Task: estimate the r2SCAN+rVV10 result for Cu2 Mg1 S1 Si1 Te3 in Cm.
Answer: E_form -0.4 eV atom⁻¹

Experimentally, SnCl2 (Pnma) has a volume of 26.49 Å³/atom (diffraction).
Q: What does HSE06+D3 give for SnCl2 in P-3m1?
A: The volume per atom is 29 A^3/atom.

Task: estimate the r2SCAN meta-GGA result for the lanthanum scandium sulfide LaSc₂S₄ in Cmcm.
Answer: E_form -2.3 eV atom⁻¹

Task: estimate the r2SCAN meta-GGA result for Sc7Ta8N16 in P-3m1.
Answer: mass density 9.68 g/cm³, energy relative to competing phases 36 meV/atom, cohesion energy 7.20 eV atom⁻¹ and DOS(E_F) 0.23 per eV per atom